Simulation summary

r²SCAN run on LiCaVO4 (space group Cmcm) finished: density = 3.02 g/cm³, energy above competing phases = 2 meV/atom, cohesive energy = 5.69 eV/atom
DD-r2SCANH with spin-orbit coupling run on orthorhombic Na3AuS2 (space group Ibam, #72) finished: calculated band gap = 4.39 eV
r²SCAN run on rhombohedral Li2TiTeO6 (space group R3, #146) finished: calculated band gap = 3.37 eV; vs experimental value: Li2TiTeO6 (Pnn2): band gap = 3.67 eV
r2SCAN+U run on monoclinic Ca2TiTcO6 (space group P2_1/c, #14) finished: volume = 11.4 Å³ per atom
r²SCAN run on Zn2NiMn3O8 (space group C2/m) finished: largest atomic moment = 3.27 μB, magnetisation = 0.72 T, size of the spin polarisation at Fermi level = 100 %, lead of parallel spins over the best other order = -15 meV per magnetic atom
r²SCAN run on orthorhombic NaLi2AsO4 (space group Pmn2_1, #31) finished: density = 3.21 g/cm³, energy above competing phases = -9 meV/atom, cohesive energy = 4.33 eV/atom
DD-r2SCANH with spin-orbit coupling run on rhombohedral K3Na2Se4I (space group R-3m, #166) finished: calculated band gap = 2.98 eV
r²SCAN run on tetragonal potassium orthophosphate (space group I-42m, #121) finished: density = 2.54 g/cm³, energy above competing phases = 75 meV/atom, cohesive energy = 4.48 eV/atom; vs experimental value: K3PO4 (rhombic, Pnma): density = 2.564 g/cm³ (specific gravity)